Calculated properties

AgAu₃Cs₆I₂ in I4mm, tetragonal
functional: AM05
electron effective mass: 0.34 m_e

fergusonite lutetium orthoniobate
functional: r²SCAN+D3(BJ)-ATM
remark: doubtful: it includes the strain energy of another functional's geometry
ΔEf: -3.45 eV per atom

GaAl3N2As2 in Cmm2
functional: HSE12
calculated energy gap: 0.00 eV

HfI₈Zr₃ in R3m, rhombohedral
functional: rVV10
electron effective mass: 0.53 m_e

As₄BGa₂In in R3m, rhombohedral, -0.8% biaxial strain in the (0001) plane
functional: DFT-r2SCAN
V/N: 21.6 Å3/atom

Ba₂H₂S in I4/mmm, tetragonal
functional: PET-MAD-S 1.6 (machine-learned potential)
frequency of the lowest Γ-point optical mode (negative values denote imaginary frequencies): 77.49 cm^-1

C11b molybdenum digermanide, +1.6% uniaxial strain along [001], other dimensions held
functional: WC
DOS within ~0.2 eV of EF: 0.275 states/eV per atom
average band velocity magnitude at EF: 3.843 10⁵ m/s

BaHfO₆PbZr in Cm, monoclinic
functional: DFT-r2SCAN
hole effective mass (harmonic mean over directions): 1.182 m_e
maximum phonon frequency at Γ (simulation cell): 807.0 cm^-1
ΔH_mix relative to BaPbHf₂O₆ (Imm2) and BaPbZr₂O₆ (Imm2): -0.118 meV per atom

GePdSiZr in Pmn2₁, orthorhombic, on the lattice of ZrNiGeSi
functional: DFT-HSE06
DOS within ~0.2 eV of EF: 0.187 states/eV per atom

AlMoRh₂ in P4/mmm, tetragonal
functional: DFT-HSE06
ΔEf: -0.77 eV per atom

AlNb₂Ru₆Ti₃ in C2/m, monoclinic
functional: PET-OMat-S (machine-learned potential)
V/N: 15.0 Å3/atom

Mg₂Sr in I4₁/amd, tetragonal
functional: DFT-r2SCAN
V/N: 31.3 Å3/atom
lab value: Mg2Sr (P63/mmc): volume = 31.40 Å³/atom (diffraction)

Sn3C6Si in R3m
functional: vdW-DF2
V/N: 14.4 Å3/atom

AsPd₅Sc in P4/mmm, tetragonal
functional: r²SCAN+D3(BJ)
DOS within ~0.2 eV of EF: 0.223 states/eV per atom

Cu₂SrZr in P4/mmm, tetragonal
functional: DFT-PBEsol
Debye temperature ΘD from the average sound velocity: 269.0 K

F₃O₄SbSn₃ in R3, rhombohedral
functional: DFT-HSE06
calculated energy gap: 3.51 eV

LaIr3Pt2 in P6/mmm
functional: DFT-PBEsol
elastic constant C33: 460.9 GPa
elastic constant C44: 111.2 GPa
Poisson's ratio (Voigt–Reuss–Hill average): 0.307
longitudinal acoustic velocity (polycrystalline average): 4.642 km s⁻¹
polycrystalline transverse sound velocity: 2.449 km s⁻¹
Debye temperature ΘD from the average sound velocity: 312.7 K

AgBC4P4 in P-43m
functional: DFT-PBEsol
bulk modulus B: 34 GPa

AsCuGe₂Sb₂ in Cm, monoclinic
functional: DFT-r2SCAN
DOS within ~0.4 eV of EF: 0.104 states/eV per atom
maximum phonon frequency at Γ (simulation cell): 256.8 cm^-1
ΔH_mix relative to CuGe₂As₃ (Imm2) and CuGe₂Sb₃ (Imm2): -5.581 meV per atom

Fe₂Nb₉Ru in C2/m, monoclinic, +1% biaxial strain in the (001) plane
functional: DFT-r2SCAN
calculated energy gap: 0.00 eV

Mg₅SeTe₄ in I4̄m2, tetragonal, -2% biaxial strain in the (001) plane
functional: DFT-HSE06
calculated Eg^dir: 3.042 eV

CaCu2In in Fm-3m
functional: WC
V/N: 17.9 Å3/atom

Co₂PbSn₃ in Fmm2, orthorhombic, at 6 GPa
functional: DFT-PBEsol
DOS within ~0.2 eV of EF: 0.495 states/eV per atom

LiTaN2 in I-42d
functional: DFT-r2SCAN
V/N: 13.1 Å3/atom

Ag₂BaS₃SeSn in P1, triclinic
functional: AM05
remark: doubtful: it includes the strain energy of another functional's geometry
ΔEf: -0.71 eV per atom

BiF₂Pb₂SbZn₂ in P4mm, tetragonal
functional: DFT-PBEsol
frequency of the lowest Γ-point optical mode (negative values denote imaginary frequencies): 30.60 cm^-1

Nb5RuCN5 in P3m1
functional: DFT-PBEsol
V/N: 10.7 Å3/atom

Al₃GaP₂Sb₂ in P4̄m2, tetragonal, +2% uniaxial strain along [001]
functional: DFT-PBEsol
remark: doubtful
mean electronic dielectric constant ε∞: 11.43
isotropically averaged refractive index n(λ → ∞): 3.381

CuNi₂PdSc₄ in R3̄m, rhombohedral, +1% biaxial strain in the (10-10) plane
functional: vdW-DF-C09
V/N: 16.2 Å3/atom

Co₃CuPt₂ in P2/m, monoclinic
functional: PET-OMat-S (machine-learned potential)
bulk modulus B: 179 GPa

Ir₄P₄Se₃Te in R3, rhombohedral
functional: DFT-HSE06
calculated density: 10.37 g/cm³
avg. NN distance rNN: 2.350 Å
lattice parameter a: 8.325 Å
cell parameter along the c axis: 10.06 Å
average P-site bond length (4 nearest neighbors): 2.367 Å

As₂Ba₃P in P6̄2m, hexagonal
functional: DFT-r2SCAN
electron effective mass: 0.28 m_e